hexagonal CdTe, -0.8% equibiaxial strain in (10-10) by DFT (PBEsol) => hole conductivity effective mass (directional harmonic mean) 0.176 m_0, strain-induced change in total energy 0.962 meV/atom, avg. in-plane stress (+ = tension) -0.507 GPa; vs measured: unstrained CdTe (zincblende, F-43m): hole mass = 0.75 m_e
SnO [Pmn21], shear strain of +4.5% between the [100] and [001] directions by B3PW91 => calculated band gap 2.52 eV; vs measured: unstrained SnO (P4/nmm): band gap = 0.7 eV
MgCdHgSe3 [C2221] by PET-MAD-S 1.6+D3(BJ) (machine-learned potential) => E_form -0.81 eV/atom
MgPbZn2Se4 [I-42m] by DFT (PBEsol) => volumetric mass density 5.237 g cm⁻³, average nearest-neighbor distance ⟨d_NN⟩ 2.543 Å, lattice parameter a 5.943 Å, length of lattice vector c 12.18 Å, mean distance d_avg of the 4 nearest atoms from the Pb site 2.897 Å